Computed values

Task: estimate the PBEsol result for LiCu$_2$Si$_2$ in #139.
Answer: energy of formation -0.11 eV per atom

Task: estimate the r²SCAN result for K2LiVO4 in P21/m.
Answer: energy of formation -2.44 eV per atom

Q: What does r2SCAN+rVV10 give for O3-NaRhO$_2$ in #166?
A: The energy of formation is -1.39 eV per atom.

Q: What does r²SCAN give for CaCuTeF in P4/nmm?
A: The energy of formation is -2.05 eV per atom.

Q: What does r2SCAN+rVV10 give for ordered SnTe$_{0.5}$Se$_{1.5}$ in #12?
A: The energy of formation is -0.36 eV per atom.

Q: What does r2SCAN+rVV10 give for Hg$_3$Se$_2$Cl$_2$ in #115?
A: The energy of formation is -0.46 eV per atom.

Q: What does r²SCAN give for YbGaSn in #194?
A: The energy of formation is -0.60 eV per atom.

Q: What does r2SCAN+rVV10 give for KB2F7 in Pc?
A: The energy of formation is -3.17 eV per atom.

Task: estimate the r2SCAN+D4 result for CuAuH$_2$S$_2$ in #13.
Answer: energy of formation -0.11 eV per atom

Task: estimate the r²SCAN result for Sr2ZnTeO6 in C2/m.
Answer: energy of formation -2.23 eV per atom

In the lab, Cu2GeS3 (Cc) shows a formation enthalpy of -214 kJ/mol (by electromotive force measurements).
Task: estimate the HSE06 result for Cu$_2$GeS$_3$ in #44 (non-spin-polarized).
Answer: energy of formation -0.43 eV per atom

Q: What does r²SCAN give for SnGeSe$_3$ in #36?
A: The energy of formation is -0.31 eV per atom.